Calculations on Mn₃K₆Br₁₄ in P3 with r²SCAN+rVV10 (remark: the magnetic order is undecided) yield a maximum on-site magnetic moment of 4.32 μB, a net magnetization of 0.20 T and an energy advantage of parallel spin alignment over the best alternative arrangement of 0.0 meV per magnetic atom.
With r2SCAN, we obtain for Cr₃Hf₂Si in P6₃/mmc a maximum on-site magnetic moment of 1.81 μB, a net magnetization of 0.00 T, an absolute spin polarisation at the Fermi level of 0.00 % and an energy advantage of parallel spin alignment over the best alternative arrangement of -20 meV per magnetic atom.
With r²SCAN+U, we obtain for Cu₃EuO₄ in Pm3̄n a maximum on-site magnetic moment of 6.20 μB, a net magnetization of 0.51 T, an absolute spin polarisation at the Fermi level of 100 % and an energy advantage of parallel spin alignment over the best alternative arrangement of -17 meV per magnetic atom.
Calculations on Al₄Th₃ in Immm with r2SCAN (remark: the magnetic order is undecided) yield a maximum on-site magnetic moment of 0.18 μB, a net magnetization of 0.07 T, an absolute spin polarisation at the Fermi level of 9 % and an energy advantage of parallel spin alignment over the best alternative arrangement of 3 meV per magnetic atom.
With r2SCAN, we obtain for K₅C₃N₆ in Im3̄m a maximum on-site magnetic moment of 0.08 μB, a net magnetization of 0.05 T, an absolute spin polarisation at the Fermi level of 100 % and an energy advantage of parallel spin alignment over the best alternative arrangement of 11 meV per magnetic atom.
Calculations on CrLaSe₃ in Pnma with r²SCAN+rVV10 yield a maximum on-site magnetic moment of 2.89 μB, a net magnetization of 0.00 T and an energy advantage of parallel spin alignment over the best alternative arrangement of -3 meV per magnetic atom.
With r2SCAN, we obtain for WGd₂O₆ in P2₁2₁2₁ (remark: the magnetic order is undecided) a maximum on-site magnetic moment of 6.87 μB, a net magnetization of 0.00 T and an energy advantage of parallel spin alignment over the best alternative arrangement of -1 meV per magnetic atom.
Calculations on ZnV₃ in Pm3̄n with r2SCAN yield a maximum on-site magnetic moment of 1.18 μB, a net magnetization of 0.00 T, an absolute spin polarisation at the Fermi level of 0.00 % and an energy advantage of parallel spin alignment over the best alternative arrangement of -19 meV per magnetic atom.
Calculations on CrZrAs₂ in P3̄m1 with r2SCAN yield a maximum on-site magnetic moment of 3.00 μB, a net magnetization of 0.00 T, an absolute spin polarisation at the Fermi level of 0.00 % and an energy advantage of parallel spin alignment over the best alternative arrangement of -18 meV per magnetic atom.
Calculations on Y9In3N2 in P-3m1 with r2SCAN (remark: the magnetic order is undecided) yield a maximum on-site magnetic moment of 0.08 μB, a net magnetization of 0.06 T and an absolute spin polarisation at the Fermi level of 30 %.
Calculations on SnZr₂Y in Fm3̄m with r2SCAN (remark: the magnetic order is undecided) yield a maximum on-site magnetic moment of 0.40 μB, a net magnetization of 0.00 T, an absolute spin polarisation at the Fermi level of 0.00 % and an energy advantage of parallel spin alignment over the best alternative arrangement of -2 meV per magnetic atom.
Experiment gives Ca2MnO4 (I4/mmm) an ordered moment of 2 μB (tetragonal, for Mn, 4.2 K). Calculations on dicalcium manganate (Ca₂MnO₄) in I4/mmm with r2SCAN yield a maximum on-site magnetic moment of 2.35 μB, a net magnetization of 0.00 T and an energy advantage of parallel spin alignment over the best alternative arrangement of -84 meV per magnetic atom.
Calculations on Ni₃GeH in Pm3̄m with r²SCAN+rVV10 (remark: the magnetic order is undecided) yield a maximum on-site magnetic moment of 0.05 μB, a net magnetization of 0.04 T, an absolute spin polarisation at the Fermi level of 5 % and an energy advantage of parallel spin alignment over the best alternative arrangement of 0.0 meV per magnetic atom.
With r2SCAN, we obtain for Ni₃ScSi₂ in C2/m (remark: the magnetic order is undecided) a maximum on-site magnetic moment of 0.17 μB, a net magnetization of 0.03 T, an absolute spin polarisation at the Fermi level of 5 % and an energy advantage of parallel spin alignment over the best alternative arrangement of 3 meV per magnetic atom.
With r2SCAN, we obtain for Ni₇Ti in P4/mmm a maximum on-site magnetic moment of 0.80 μB, a net magnetization of 0.37 T, an absolute spin polarisation at the Fermi level of 72 % and an energy advantage of parallel spin alignment over the best alternative arrangement of 20 meV per magnetic atom.
Calculations on Al₄MnZnS₈ in P4̄ with r²SCAN+rVV10 yield a maximum on-site magnetic moment of 4.18 μB, a net magnetization of 0.00 T and an energy advantage of parallel spin alignment over the best alternative arrangement of -5 meV per magnetic atom.
With r²SCAN+rVV10, we obtain for CrTaO4 in I41md a maximum on-site magnetic moment of 2.39 μB, a net magnetization of 0.00 T and an energy advantage of parallel spin alignment over the best alternative arrangement of -3 meV per magnetic atom.
Calculations on RuIr3O8 in Immm with r2SCAN yield a maximum on-site magnetic moment of 0.49 μB, a net magnetization of 0.05 T, an absolute spin polarisation at the Fermi level of 9 % and an energy advantage of parallel spin alignment over the best alternative arrangement of 9 meV per magnetic atom.
Calculations on MAX-phase GaV₂N with r2SCAN yield a maximum on-site magnetic moment of 0.83 μB, a net magnetization of 0.00 T, an absolute spin polarisation at the Fermi level of 0.00 % and an energy advantage of parallel spin alignment over the best alternative arrangement of -12 meV per magnetic atom.
Experiment gives MnNaGe2O6 (C2/c) an ordered moment of 1.92 μB (for Mn, 3 K, neutron powder diffraction). With r²SCAN+U, we obtain for clinopyroxene MnNaGe₂O₆ a maximum on-site magnetic moment of 3.36 μB, a net magnetization of 0.40 T and an energy advantage of parallel spin alignment over the best alternative arrangement of 2 meV per magnetic atom.
Calculations on MnBaS₂ in Pnma with r²SCAN+rVV10 yield a maximum on-site magnetic moment of 3.98 μB, a net magnetization of 0.00 T and an energy advantage of parallel spin alignment over the best alternative arrangement of -163 meV per magnetic atom.
Calculations on AuCu3-type Pd₃Yb with r2SCAN (remark: the magnetic order is undecided) yield a maximum on-site magnetic moment of 0.61 μB, a net magnetization of 0.11 T, an absolute spin polarisation at the Fermi level of 64 % and an energy advantage of parallel spin alignment over the best alternative arrangement of -3 meV per magnetic atom.
With r²SCAN+rVV10, we obtain for Mn₄H₇ in P4̄3m a maximum on-site magnetic moment of 2.80 μB, a net magnetization of 2.04 T, an absolute spin polarisation at the Fermi level of 60 % and an energy advantage of parallel spin alignment over the best alternative arrangement of 167 meV per magnetic atom.
With r2SCAN, we obtain for GaCo₄Y₄ in C2/m (remark: the magnetic order is undecided) a maximum on-site magnetic moment of 1.39 μB, a net magnetization of 0.22 T, an absolute spin polarisation at the Fermi level of 3 % and an energy advantage of parallel spin alignment over the best alternative arrangement of 0.0 meV per magnetic atom.